Calculated properties

1. Li4NaF5 in I4/mmm: HSE06+D3(BJ) computed min. direct gap 10.24 eV
2. anatase HfO2: GW (G0W0 from PBE) computed VBM–CBM gap 6.3 eV [experimental value: HfO2 (monoclinic, P21/c): band gap = 5.7 eV]
3. Ba2H6Zn in I4/mmm, #139: PET-MAD-S 1.6 (machine-learned potential) ΔHf -0.5 eV per atom
4. Mg3SSe2 in Imm2, #44: PET-OMAD-S (machine-learned potential) Voigt–Reuss–Hill shear modulus 12.95 GPa, VRH-averaged elastic modulus E 35.69 GPa, ν_VRH 0.378, isotropic aggregate VP 4.757 km s⁻¹, transverse wave speed cT in a polycrystalline solid 2.104 km s⁻¹, ΘD (elastic) 242.2 K
5. Al4GaP5 in R3m, #160: GGA-PBE cell volume per atom 21 Å³/atom
6. HfSSe in P2/m, +1% uniaxial strain along [001], other dimensions held: PBE+D3(BJ) average distance from each atom to its closest neighbor 2.585 Å, d_min(S–first shell) 2.546 Å, maximum first-shell bond length around sulfur 2.547 Å
7. Cd3HgSe6Zn2 in P3m1, #156: vdW-DF-cx (remark: doubtful: it includes the strain energy of another functional's geometry) ΔHf -0.5 eV per atom
8. In5LiSe8 in F-43m, #216: HSE computed min. direct gap 0.664 eV
9. HgS2Zn in P3m1, #156, -2.4% isotropic strain within the (0001) plane: PBE+U cell volume per atom 23 Å³/atom
10. Cu2InO4Sc in P-3m1, #164, -1% isotropic strain within the (0001) plane: DFT-LDA elastic strain energy 1.983 meV/atom, mean in-plane normal stress in the tension-positive convention -2.263 GPa
11. Ni2Pd in P-6m2, #187: AM05 (remark: doubtful: it includes the strain energy of another functional's geometry) ΔHf 0.1 eV per atom
12. BiF12Li2P in P-1, #2: PET-MAD-S 1.6 (machine-learned potential) lowest zone-center optical phonon frequency (negative if imaginary) 68.93 cm-1
13. GeO6SnZn2 in R3, #146: HSE06@PBE computed VBM–CBM gap 3.4 eV
14. Bi5Sb3 in R3m, #160, pressure: 1.5 GPa: GGA-PBE computed VBM–CBM gap 0.0 eV
15. GeIn4O8 in C2/m, #12: MACE-MPA-0 (machine-learned potential) cell volume per atom 14 Å³/atom
16. C2GeSi in P-6m2, #187: r²SCAN+D3(BJ) lowest zone-center optical phonon frequency (negative if imaginary) 46.02 cm-1, average ε∞ 7.687, isotropically averaged refractive index n(λ → ∞) 2.773
17. In2SnTe4, atomically thin sheet: r²SCAN+SOC work function φ 5.1 eV
18. Cd2SeTe in R3m, #160: GGA-PBE cell volume per atom 33 Å³/atom
19. LaNaO6Ti2 in Pmm2, #25, pressure: 7.5 GPa: GGA-PBE computed min. direct gap 2.279 eV
20. Cd3Se4Zn in P-43m, #215: r²SCAN C44 25.61 GPa, ν_VRH 0.352, isotropic aggregate VP 3.785 km s⁻¹, transverse wave speed cT in a polycrystalline solid 1.808 km s⁻¹, ΘD (elastic) 201.3 K
21. GeNiSTe in R3m, #160: GGA-PBE computed VBM–CBM gap 0.0 eV
22. CdPbSSe in R3m, #160, +3% isotropic strain within the (11-20) plane: GGA-PBEsol cell volume per atom 25 Å³/atom
23. diamond (C), pressure: 1.5 GPa: DFT-LDA (remark: without LO-TO splitting) top zone-centre optical mode 1328 cm-1 [experimental value: C (diamond, Fd-3m) at ambient pressure: highest zone-centre phonon = 1332 cm⁻¹ (single crystal, Raman)]
24. GaO3Sc in P6_3/mmc, #194, uniaxial strain ∥ [0001]: +2%: GGA-PBEsol computed VBM–CBM gap 2.7 eV
25. Mo4NbTi in P2/m, #10: GGA-PBE ΔHf -0.1 eV per atom
26. Si9Sn in I-4m2, #119: GFN1-xTB (tight binding) computed VBM–CBM gap 0.3 eV
27. Ge3Si in Cm, #8, -3% isotropic strain within the (001) plane: GGA-PBEsol maximum first-shell bond length around germanium 2.449 Å, ε⊥ (normal to the (001) plane) 1.998 %
28. Al3InSe6 in Cm, #8: r²SCAN (remark: doubtful) directionally averaged hole effective mass (harmonic mean) 0.916 m_0
29. AlCoIrTi in Pmmm, #47: SevenNet-l3i5 (machine-learned potential) cell volume per atom 14 Å³/atom
30. MoSe4W in P-6m2, #187, -1% isotropic strain within the (0001) plane: HSE06@PBE computed VBM–CBM gap 1.4 eV [experimental value: Mo0.5W0.5Se2 (monolayer, P63/mmc): optical gap = 1.57 eV (monolayer, 300 K, photoluminescence)]
31. BeF2 in Ibam: PBE+D3(BJ) cell volume per atom 11 Å³/atom [experimental value: BeF2 (P6222): volume = 12.43 Å³/atom (diffraction)]
32. Sn3Ge3N8 in Imm2: MACE-MPA-0 (machine-learned potential) ΘD (elastic) 545.5 K